Calculated properties

When fcc palladium(111) surface (13.7 Å film) is calculated with MS2, the density of states within about 0.2 eV of the Fermi energy is 2.086 states/eV per atom. When cubic HfRh3(111) surface [Pm-3m, cubic] (9.1 Å film) is calculated with PBE, the workfunction is 4.6 eV. When a slab model of the (010) surface of strontium dichloride (SrCl2) (about 13 Å thick, with Br for the outermost Cl) is calculated with revPBE+D3(BJ), the electron affinity χ is 2.3 eV. We ran r2SCAN on orthorhombic ordered GaP0.4As0.6(100) surface [Imm2, orthorhombic] (5.9 Å film) and found that its electron affinity χ is 4.8 eV. We ran PBE on Bi on the Fe site in a sheet of iron monosulfide (FeS) (25% Bi) (remark: doubtful) and found that its workfunction is 4.8 eV. We ran SevenNet-0 (machine-learned potential) on monoclinic Nb3Co8(100) surface [C2/m, monoclinic] (12.0 Å film) and found that its γ_surf is 2.2 J/m^2. We ran PBEsol on a neutral Sb-on-Al antisite in AlSb [Cmc21] (under +1.2% of biaxial strain in the (11-20) plane, 32-atom cell) and found that its calculated largest energy gap near the Fermi level is 0.377 eV and its calculated electronic gap between occupied and empty levels is 0.377 eV. Experiment gives undoped AlSb (zincblende, F-43m) a band gap of 1.58 eV (300 K). When LiNbO3-type magnesium metasilicate(11-20) surface (7.3 Å film) is calculated with PBEsol, the electron affinity χ is 3.2 eV. When L10 NiFe is calculated with r2SCAN, the magnetic moment per atom is 1.7 μB/atom. Measurements on Fe0.5Ni0.5 (alloy, Fm-3m) find a saturation moment per atom of 1.56 μB (single crystal, 300 K, disordered, volume magnetization). When trigonal Ag2CuAl [P3m1, trigonal] is calculated with EAM (force field), the mean atomic volume is 16 Å^3/atom. When neutral antisite Se on the Sb sublattice (6-fold site) in a sheet of diantimony triselenide (Sb2Se3) (30-atom cell, Sb-rich) is calculated with PET-MAD-S 1.6 (machine-learned potential), the defect formation energy is 2.0 eV. When Al2O3 [Pbcn] is calculated with LDA (remark: doubtful: it includes the strain energy of another functional's geometry), the formation energy from the elements is -3.3 eV/atom. When Al2O3 (phase not stated) is measured, the formation enthalpy is -1676 kJ/mol (298.15 K). We ran PBE on orthorhombic Ta3MoCo2(110) surface [Fmm2, orthorhombic] (8.6 Å film) and found that its workfunction is 4.3 eV. When hexagonal ordered InTe0.5Se0.5 [P63mc, hexagonal] is calculated with rev-vdW-DF2, the elastic stiffness coefficient c44 is 7.50 GPa and the polycrystalline Poisson's ratio ν (Hill average) is 0.275. When a neutral vacant Sr site in hexagonal strontium digallide (SrGa2) [P6/mmm, hexagonal] (24-atom cell) is calculated with PBE, the density of states within about 0.4 eV of the Fermi energy is 0.497 states/eV per atom. We ran PBE on tetragonal indium(II) telluride(101) surface (8.3 Å film) and found that its calculated electronic band gap is 0.5 eV. Experimentally, bulk InTe (I4/mcm) has a band gap of 0.22 eV (polycrystal, optical absorption).